Simulation summary

Q: What does HSE06+D3 give for Li2GaAlTe4 (I-4)?
A: The net spin moment is 0.0 μB per atom.

Q: What does r2SCAN+rVV10 give for NaLiTlMgSbSe4 (P63mc)?
A: The shallow-donor binding energy in the hydrogenic effective-mass approximation is 0.8 meV, the aB* of a hydrogen-like donor is 120.1 angstrom and the static dielectric constant for point-charge screening is 79.9.

Q: What does r2SCAN give for Be₂TiO₄ (#148)?
A: The r2SCAN electronic dielectric constant is 3.57.

Q: What does r2SCAN give for LiGaS₂ (#156)?
A: The DOS effective mass of electrons mde is 0.24 mₑ, the hole density-of-states effective mass is 5.18 mₑ, the smallest splitting between the lowest and next conduction bands near the conduction band minimum is 3.86 eV, the lightest principal electron mass is 0.20 mₑ, the electron effective mass in the heaviest direction is 0.37 mₑ and the splitting between the spin-up and spin-down conduction band minima is 0.00 eV.

Task: estimate the r2SCAN+rVV10 result for La₂Zr₂O₇ pyrochlore.
Answer: ΔHf -3.9 eV per atom
As measured, La2Zr2O7 (Fd-3m) has a formation enthalpy of -4102 kJ/mol, or -3.865 eV/atom (powder, 298 K, high-temperature oxide melt drop solution calorimetry).

Task: estimate the r2SCAN result for the (010) surface of CaLu₅Sc₅SiO₁₈ (#8).
Answer: surface formation energy 1.3 J/m2

Task: estimate the r2SCAN result for Be₅CN₂ (#186).
Answer: calculated minimum direct band gap 4.49 eV

Q: What does PBEsol give for Pb₃Ti₄O₁₂ (#148)?
A: The bulk elastic modulus is 45 GPa.

Task: estimate the r2SCAN result for the (212) surface of TiMo₂Au (#131).
Answer: surface formation energy 2.4 J/m2

Task: estimate the MS2 result for the hydrogen interstitial (Hᵢ) in PtCuBe₂ (#225) (remark: in a cell of 16 atoms).
Answer: E_bind (single H interstitial) -1.24 eV and excess volume of the cell with one added H atom over the pristine cell 3.7 Å³

Q: What does r2SCAN+rVV10 give for the (101̄0) surface of GeS₂ (#154)?
A: The surface formation energy is 0.3 J/m2.

Task: estimate the r2SCAN result for Sr3Al2As4 (C2/c).
Answer: ΔHf -1.2 eV per atom

Task: estimate the PBEsol result for the (101) surface of LiNi2Si2 (I4/mmm) (no spin).
Answer: surface formation energy 1.4 J/m2

Q: What does r2SCAN+rVV10 give for BeGeTeO₆ (#102)?
A: The atomic volume is 9 Å3/atom.

Q: What does r2SCAN give for MnCoPdSn (F-43m)?
A: The atomic volume is 15 Å3/atom.

Q: What does r2SCAN, against HSE06's band edges give for the hydrogen interstitial (Hᵢ) in zinc-blende RuC?
A: The donor ionisation energy (EC − ED) is 0.23 eV, the acceptor level above the VBM is 1.06 eV, the depth of the deepest CTL from the closest band edge is 0.23 eV and the E_f(H_i⁺, EF = E_VBM) is 0.84 eV.

Task: estimate the r2SCAN result for BaCu₂O₂ (#141).
Answer: calculated band gap Eg 1.6 eV

Task: estimate the HSE06 result for BaSr₃Mg₈N₈ (#10).
Answer: calculated band gap Eg 2.6 eV

Q: What does r2SCAN give for Sc₂Ni₂In (#71)?
A: The ΔHf is -0.5 eV per atom.

Task: estimate the r2SCAN result for Hf₃TiN₄ (#166).
Answer: shear modulus 175 GPa and Young's modulus of elasticity 433 GPa

Task: estimate the r2SCAN result for NaSr₄SiS₄ (#113).
Answer: atomic volume 27 Å3/atom

Q: What does derived from the study of a defect (r2SCAN, against HSE06's band edges), and from the study of self-trapping (r2SCAN, with the carrier's self-interaction removed) give for pure-silica zeolite A (SiO₂)?
A: The energy to replace an electron hole with H⁺ is -0.86 eV.

Task: estimate the r2SCAN+U result for Ni₃₇MnO₃₈ (#148).
Answer: bulk elastic modulus 211 GPa

Task: estimate the r2SCAN result for Sc₂Zr₅GeSe₁₄ (#2).
Answer: atomic volume 27 Å3/atom